DFT results

| compound | space group | system | functional | remark | result | expt. |
|---|---|---|---|---|---|---|
| Na3AgI3Br | Pm-3m | - | DFT-PBEsol | - | theoretical smallest direct gap 1.881 eV | - |
| NaAg$_{3}$SnSe$_{4}$ | P$\bar{4}$3m | - | DFT-r2SCAN | - | volume 30.0 Å³ per atom | - |
| Ruddlesden–Popper Sr$_{3}$Ti$_{2}$O$_{7}$ | I4/mmm | +1.6% biaxial strain in the (001) plane, other dimensions held | DFT (LDA) | - | energy relative to the unstrained cell 7.133 meV/atom; mean in-plane stress, positive in tension 5.905 GPa | - |
| W$_{3}$C$_{2}$ | R$\bar{3}$c | - | DFT-r2SCAN | - | density 16.34 g/cm³; mean distance to the nearest neighbour 2.101 Å; lattice constant a 5.140 Å; lattice constant c 15.34 Å; mean distance from the W site to its 4 nearest neighbours 2.132 Å | - |
| Ag$_{2}$CdSnSeSTe$_{2}$ | Cm | - | DFT-PBEsol | without LO-TO splitting | highest zone-center phonon 286 cm⁻¹ | - |
| SrCaSc2As2O2 | Pm | - | DFT-r2SCAN | - | mean distance from the As site to its 2 nearest neighbours 2.909 Å | - |
| YSc$_{3}$S$_{4}$ | Pm$\bar{3}$m | - | DFT-PBEsol | - | formation energy -2.02 eV per atom | - |
| rutile germanium dioxide | P4$_{2}$/mnm | - | DFT-HSE06 | - | theoretical band gap 3.74 eV | band gap 4.68 eV (rutile, 10 K, optical absorption) |
| InAl$_{4}$P$_{3}$As$_{2}$ | I$\bar{4}$m2 | - | r²SCAN+SOC | - | volume 22.4 Å³ per atom | - |
| lead metasilicate | Pm$\bar{3}$m | -4.5% biaxial strain in the (001) plane | DFT-PBEsol | without LO-TO splitting | highest zone-center phonon 722 cm⁻¹ | - |
| WCo$_{2}$B$_{4}$ | Immm | - | DFT-PBEsol | - | phonon-limited resistivity at 300 K 9.6 μΩ cm | - |
| VBiTe | Pmn2$_{1}$ | - | DFT-PBEsol | not the ground state | density of states within about 0.2 eV of the Fermi level 0.598 states/eV per atom; spin polarisation near the Fermi level -52.20 %; shear modulus (Hill average) 36.52 GPa; Young's modulus (Hill average) 93.90 GPa; largest spin moment on one atom 1.798 μB; Poisson's ratio (Hill average) 0.286 | - |
| L12 Mn$_{3}$Ge | Pm$\bar{3}$m | -1.2% uniaxial strain along [001] | DFT-r2SCAN | - | magnetic moment 2.34 μB per atom | unstrained Mn3Ge (D0_22, I4/mmm): saturation moment per atom 0.23 μB (298 K, composition Mn3.4Ge) |
| AgCNS | Pnnm | -1.5% biaxial strain in the (001) plane | optB86b-vdW | - | theoretical band gap 2.14 eV | AgCNS (C2/c): band gap 3.4 eV (powder, nanostructure, diffuse reflectance) |
| BaSn2F6 | Immm | - | DFT-r2SCAN | - | volume 17.6 Å³ per atom | - |
| ZrVPb | I4/mmm | - | DFT-PBEsol | - | bulk modulus 125 GPa | - |
| GaAl$_{4}$P$_{5}$ | I$\bar{4}$ | +1% biaxial strain in the (110) plane | DFT-r2SCAN | - | energy relative to the unstrained cell 2.118 meV/atom; mean in-plane stress, positive in tension 1.641 GPa | - |
| ZrIrCu | Cmcm | - | DFT (LDA) | - | formation energy -0.57 eV per atom | - |
| HZO | P2$_{1}$/c | - | PET-MAD-S 1.6 (machine-learned potential) | - | energy relative to the P-4m2 structure 17.58 meV/atom | - |
| Fe$_{3}$Ni | P6$_{3}$/mmc | - | PBEsol+SOC | not the ground state | density of states within about 0.2 eV of the Fermi level 1.314 states/eV per atom; largest spin moment on one atom 2.602 μB; largest orbital moment on one atom, in size 0.062 μB | - |
| Li$_{4}$Se$_{3}$S | P3m1 | - | DFT (LDA) | without LO-TO splitting | highest zone-center phonon 346 cm⁻¹ | - |
| RbCaAt$_{3}$ | P6$_{3}$/mmc | - | PET-MAD-S 1.6 (machine-learned potential) | - | lowest optical phonon at the zone centre (negative if imaginary) 12.37 cm⁻¹ | - |
| Sr$_{2}$NiCuSb$_{2}$ | P$\bar{6}$m2 | -1.2% biaxial strain in the (0001) plane | DFT-HSE06 | - | lowest optical phonon at the zone centre (negative if imaginary) 61.97 cm⁻¹ | - |
| AgCu2GaS4 | I-42m | - | r²SCAN+D3(BJ) | doubtful: it includes the strain energy of another functional's geometry | formation energy -0.46 eV per atom | - |